r2SCAN+rVV10 gives orthorhombic SiSe2 [Ibam] an a of 5.999 angstrom, a lattice constant b of 9.570 angstrom and a unit-cell parameter c of 5.849 angstrom. Measurements on it find a = 5.76, b = 6.03, c = 9.76 Å (diffraction, on the paper's own axes).

GGA-PBE gives YSAG (yttrium scandium aluminum garnet) an a of 12.421 angstrom. In the lab, it shows a = 12.271 Å (garnet).

r2SCAN0 gives chalcocyanite (copper sulfate) an a of 8.377 angstrom, a lattice constant b of 6.661 angstrom and a unit-cell parameter c of 4.809 angstrom. Experiment gives it a = 8.39, b = 6.69, c = 4.83 Å (diffraction, on the paper's own axes).

AM05 predicts that Bi6Cu3S10I [Pnma, No. 62] has an a of 17.373 angstrom, a lattice constant b of 3.972 angstrom and a unit-cell parameter c of 27.220 angstrom. Experiment gives Bi6Cu3S10I (Pnma) a = 17.476, b = 4.008, c = 27.391 Å (296 K, diffraction, on the paper's own axes).